We ran GW (G0W0 from r2SCAN) on orthorhombic B₄O₃N₂ in Cmcm, No. 63 (start: r²SCAN) and found that its theoretical E_gap is 7.78 eV. When Tc3Si in P42/n is calculated with PBEsol, the incompressibility is 285 GPa. We ran the study of a defect (r2SCAN, against HSE06's band edges) on Clᵢ in orthorhombic magnesium hafnium oxide (MgHfO₃) in Pna2₁, No. 33 and found that its defect formation enthalpy at mid-gap EF under the growth conditions most favourable to the defect is 4.65 eV and its E_f(Cl_i) at EF = E_VBM + Eg/2 with μ_Cl at its elemental value is 3.45 eV. Experiment gives Ta2O5 (Amm2) a band gap of 4.0 eV (powder, diffuse reflectance). Experiment gives Ta2O5 (rhombic) a density of 8.2 g/cm³. When lambda-Ta₂O₅ is calculated with HSE06, the theoretical smallest direct gap is 3.77 eV, the ρ is 8.53 g/cm^3 and the E_compound − E_competing phases is 32 meV per atom. We ran r2SCAN on the (1 1 0) face of tetragonal NiAg₆Al₂ intermetallic in I4/mmm, No. 139 (spin polarisation off) and found that its specific surface energy is 1.14 J m-2. We ran PBE0 on orthorhombic aluminum tantalum oxide (AlTaO₄) in Cmmm, No. 65 and found that its ΔEf is -3.01 eV/atom. We ran r2SCAN+rVV10 on tetragonal HgZnSnGeP₄ in I4̄, No. 82 and found that its total magnetic moment per atom is 0.00 μ_B/atom. When the rhombohedral CrSn₆Ge₆Te₁₃ (213̄1) surface in R3, No. 146 is calculated with r2SCAN, the specific surface energy is 0.21 J m-2. We ran r2SCAN+rVV10 on BaEr2Se4 in Pnma and found that its incompressibility is 60 GPa. We ran r2SCAN on orthorhombic Sc₂Ni₂Pd₇Zn₇ intermetallic in Cmmm, No. 65 and found that its incompressibility is 150 GPa. When the trirutile Ta₂VO₆ (1 1 0) surface is calculated with r2SCAN+rVV10, the specific surface energy is 1.37 J m-2. When the (1 0 0) face of cubic rhenium telluride (ReTe₃) in Im3̄, No. 204 is calculated with r2SCAN+rVV10, the specific surface energy is 0.40 J m-2. When the (110) surface of ErCo3Si2 in Imma (no spin) is calculated with r2SCAN, the specific surface energy is 2.50 J m-2. We ran r2SCAN+rVV10 on tetragonal cesium magnesium phosphide (CsMg₄P₃) in P4/mmm, No. 123 and found that its total magnetic moment per atom is 0.00 μ_B/atom. We ran r2SCAN on tetragonal lanthanum iron osmium silicide (LaFeOsSi₂) in I4̄m2, No. 119 and found that its shear modulus G is 74 GPa and its Young modulus is 185 GPa. When monoclinic cesium gadolinium scandium oxide (Cs₃GdSc₂O₆) in C2/m, No. 12 is calculated with r2SCAN (remark: the magnetic order is undecided), the site magnetic moment (max.) is 6.86 Bohr magnetons, the saturation magnetisation μ_0M_s is 0.40 T and the energy of the lowest non-ferromagnetic order relative to the ferromagnetic state is 0.0 meV per magnetic atom. We ran r2SCAN on the monoclinic LiCoSi₂O₆ (1 0 0) surface in C2/c, No. 15 (spin polarisation off) (remark: may be polar) and found that its specific surface energy is 1.91 J m-2. When tetragonal CsTi₆Ru₈Os₈Al₈As₂ in P4/mmm, No. 123 is calculated with r2SCAN, the flatness of the equilibrium crystal habit is 6.79, the Wulff area ratio A_{hkl}/A_total for the dominant form is 78 %, the surface energy weighted by Wulff facet area fractions is 0.74 J m-2, the formation energy of a 5 nm nanoparticle is -0.489 eV/atom and the equilibrium morphology sphericity is 0.54. We ran r2SCAN on orthorhombic strontium lead copper sulfide (Sr₂Pb₅Cu₂S₈) in Cccm, No. 66 and found that its donor level depth EC − ED (hydrogenic model) is 0.3 meV, its hydrogenic donor radius is 204.3 Å and its static permittivity εs in the screened Coulomb potential of a point charge is 133.5. When hexagonal gold aluminum oxide (Au₅Al₆O₁₂) in P6̄2m, No. 189 is calculated with r2SCAN, the ΔEf is -2.17 eV/atom. We ran r2SCAN on the (0001) face of rhombohedral zinc zirconium oxide (ZnZrO₃) in R3̄, No. 148 (slab: large) and found that its ΔE_ads of fluorine calculated with this attempt's density functional is 2.11 eV. We ran r2SCAN on triclinic Na₁₄LiCuSi₁₆O₁₆N₁₆ in P1, No. 1 (spin polarisation off) and found that its volume per atom is 11.5 Å³ per atom. In the lab, MgTe (F-43m) shows a band gap of 3.5 eV (quoted in the Experimental column of Table 1). We ran r2SCAN on MgTe in Fm-3m and found that its theoretical smallest direct gap is 2.85 eV. When the orthorhombic Th₂Tc₂CoNiSi₄ (0 1 1) surface in Ibam, No. 72 is calculated with r2SCAN, the specific surface energy is 1.87 J m-2.